When defect chalcopyrite ZnGa2S4 [I-4] (at 300 K) is calculated with r²SCAN, the lattice thermal conductivity κL of an individual 100 nm crystallite along the a axis is 5.4 W/(m K), the lattice thermal conductivity along the b axis within a single 100 nm grain is 5.4 W/(m K) and the κL along c in a single 100 nm grain is 7.2 W/(m K).

When mobile electrons in YbB6 (ytterbium hexaboride) [Pm-3m] is calculated with r2SCAN with spin–orbit coupling (remark: The undoped crystal's own electrons and holes change the coefficient by 10 μV/K or more up to 10²¹ per cm³ at 300 K, up to 10²¹ at 600 K and up to 10²¹ at 900 K, and the second set's often at heavier doping and lower temperature too. Those values hang on the gap, and on giving electrons and holes the same relaxation time. r2SCAN usually makes a gap too narrow), the peak relaxation-time-normalized power factor at room temperature is 41 ×10¹⁰ W/(m K² s), the peak relaxation-time-normalized power factor at 600 K is 74 ×10¹⁰ W/(m K² s) and the peak relaxation-time-normalized power factor at 900 K is 97 ×10¹⁰ W/(m K² s).

When ZnP4 [P41212] is calculated with r2SCAN with spin–orbit coupling (remark: The undoped crystal's own electrons and holes change the coefficient by 10 μV/K or more up to 10¹⁸ per cm³ at 900 K, and the second set's often at heavier doping and lower temperature too. Those values hang on the gap, and on giving electrons and holes the same relaxation time. r2SCAN usually makes a gap too narrow. HSE06 gives these bands a gap of 1.55 eV), the intrinsic a-axis thermopower at 600 K is 8 uV/K, the intrinsic a-axis thermopower at 900 K is -53 uV/K, the undoped thermopower at 600 K with ∇T along c is 578 uV/K and the undoped thermopower at 900 K with ∇T along c is 422 uV/K.

We ran r²SCAN on BaBe2Si2O7 [Pmn21] (at 300 K) and found that its phononic part of the thermal conductivity is 5.8 W/(m K), its κL (isotopically pure) is 5.9 W/(m K), its phonon thermal conductivity κph in grains of size 100 nm is 4.0 W/(m K), its lattice heat diffusivity is 2.6 mm²/s, its isochoric heat capacity per unit volume is 2.27 MJ/(m³ K) and its heat-capacity-weighted phonon–phonon linewidth in per cent of frequency is 1.1.

When Sc2Ni2Sn [P4/mbm] is calculated with r²SCAN, the ΔSC is 0.092 meV, the superconducting London penetration depth is 55 nm, the SC coherence length (ξ) is 650 nm, the renormalized Sommerfeld coefficient γ0(1 + λep) is 12 mJ/(K² mol of formula units), the total DOS at the Fermi level (both spins) is 0.72 per eV per atom and the plasma energy ħω_p is 4.4 eV.

We ran r2SCAN+rVV10 on K2LaCl5 [Pnma] and found that its maximum phonon wavenumber is 260 cm^-1, its maximum ωLO(Γ) is 260 cm^-1, its first moment of the normalized phonon density of states is 136 cm^-1, its Debye temperature θD from the average phonon frequency is 260 K, its largest gap in the phonon spectrum is 0 cm^-1 and its E_ZPE is 25.2 meV/atom.

We ran HSE06 with spin–orbit coupling on electrons in ScAs3O9 [Cc] and found that its peak relaxation-time-normalized power factor at room temperature is 3.1 ×10¹⁰ W/(m K² s), its peak relaxation-time-normalized power factor at 600 K is 8.2 ×10¹⁰ W/(m K² s) and its peak relaxation-time-normalized power factor at 900 K is 13 ×10¹⁰ W/(m K² s).

We ran r²SCAN on calciotantite (CaTa4O11) and found that its calculated energy gap is 4.09 eV. Experiment gives it a band gap of 4.4 eV (powder).

When antiperovskite Sc3AlC [Pm-3m] is calculated with r²SCAN, the formation energy is -0.69 eV per atom.

We ran HSE06 with spin–orbit coupling on electrons in InP3 [R-3m] and found that its peak relaxation-time-normalized power factor at room temperature is 1.0 ×10¹⁰ W/(m K² s), its peak relaxation-time-normalized power factor at 600 K is 3.3 ×10¹⁰ W/(m K² s) and its peak relaxation-time-normalized power factor at 900 K is 7.2 ×10¹⁰ W/(m K² s).

We ran r2SCAN+rVV10 on LaCuTe2 [P2/m] (at 300 K) and found that its frequency at 50% cumulative lattice thermal conductivity is 31 cm^-1 and its frequency at 90% cumulative lattice thermal conductivity is 78 cm^-1.

When CaPd(BO3)2 [R-3] (at 300 K) is calculated with r²SCAN, the lattice thermal conductivity κL in the a direction is 17 W/(m K), the lattice thermal conductivity along the b axis is 17 W/(m K) and the κph ∥ c is 8.2 W/(m K).

When NbCl4 (niobium(IV) chloride) [C2/m] is calculated with r2SCAN with spin–orbit coupling (remark: The undoped crystal's own electrons and holes change the coefficient by 10 μV/K or more up to 10¹⁹ per cm³ at 900 K, and the second set's often at heavier doping and lower temperature too. Those values, of which some even have their sign reversed, hang on the gap, and on giving electrons and holes the same relaxation time. r2SCAN usually makes a gap too narrow. HSE06 gives these bands a gap of 2.02 eV; The holes are so heavy that they may hop rather than move in bands, which the calculation assumes), the undoped Seebeck coefficient at 900 K in the density-of-states scattering model is -720 uV/K.

When BiSiTe3 [P-31m] is calculated with r2SCAN+rVV10, the Bi phonon band center is 70 cm^-1, the Si phonon band center is 326 cm^-1 and the Te phonon band center is 95 cm^-1.

We ran HSE06 with spin–orbit coupling on mobile electrons in SnS (stannous sulfide) [P-1] and found that its Seebeck coefficient S at T = 900 K and doping concentration 1e+18 cm⁻³ is -514 uV/K, its Seebeck coefficient S at T = 900 K and doping concentration 1e+19 cm⁻³ is -325 uV/K and its Seebeck coefficient S at T = 900 K and doping concentration 1e+20 cm⁻³ is -161 uV/K.

When YScO3 [P63/mmc] is calculated with r²SCAN, the optical dielectric constant is 3.95, the ionic dielectric constant is 16.1, the n is 1.99, the birefringence Δn is 0.012, the reflectivity below the band gap is 0.109 and the αe is 7.99 Å³ per formula unit.

We ran HSE06 with spin–orbit coupling on hole-type charge carriers in ZrSe2S [P21/m] and found that its Seebeck coefficient S at room temperature and doping concentration 1e+18 cm⁻³ is 652 uV/K, its Seebeck coefficient S at room temperature and doping concentration 1e+19 cm⁻³ is 454 uV/K, its Seebeck coefficient S at room temperature and doping concentration 1e+20 cm⁻³ is 258 uV/K and its Seebeck coefficient S at room temperature and doping concentration 1e+21 cm⁻³ is 91 uV/K.

We ran PBEsol+U on RhF4 [Fdd2] and found that its optical dielectric constant is 3.63, its ionic dielectric constant is 1.32, its n is 1.90, its birefringence Δn is 0.237, its reflectivity below the band gap is 0.097 and its αe is 7.17 Å³ per formula unit.

We ran r2SCAN with spin–orbit coupling on electrons in Mg2Ge3O8 [C2/m] and found that its Seebeck coefficient S at room temperature and doping concentration 1e+18 cm⁻³ is -359 uV/K, its Seebeck coefficient S at room temperature and doping concentration 1e+19 cm⁻³ is -173 uV/K and its Seebeck coefficient S at room temperature and doping concentration 1e+20 cm⁻³ is -50 uV/K.

We ran r²SCAN on Y2BeO4 [Pnma] and found that its maximum phonon wavenumber is 1091 cm^-1, its maximum ωLO(Γ) is 1091 cm^-1, its first moment of the normalized phonon density of states is 402 cm^-1, its Debye temperature θD from the average phonon frequency is 772 K, its largest gap in the phonon spectrum is 154 cm^-1 and its E_ZPE is 74.8 meV/atom.

When moganite (silicon(IV) oxide) is calculated with r²SCAN, the isochoric specific heat capacity (298 K) is 0.731 kJ/(kg K).

When the Pb 4f XPS peak of B1 lead monosulfide (reference: lead, in space group 225) is calculated with r²SCAN, the binding energy relative to the valence band maximum is 137.43 eV, the XPS chemical shift is 0.53 eV, the initial-state contribution to the core-level shift is -0.29 eV and the screening correction to the initial-state core-level shift is 0.83 eV.

When ordered Ba3.5Ca0.5IrO6 [R32] is calculated with r²SCAN (remark: without LO-TO splitting), the maximum zone-center phonon frequency (no LO-TO splitting) is 562 cm^-1.

We ran r2SCAN+U on A-site-ordered perovskite GdCu3Fe4O12 and found that its maximum phonon wavenumber is 639 cm^-1, its maximum ωLO(Γ) is 606 cm^-1, its first moment of the normalized phonon density of states is 361 cm^-1, its Debye temperature θD from the average phonon frequency is 693 K, its largest gap in the phonon spectrum is 14 cm^-1 and its E_ZPE is 67.2 meV/atom.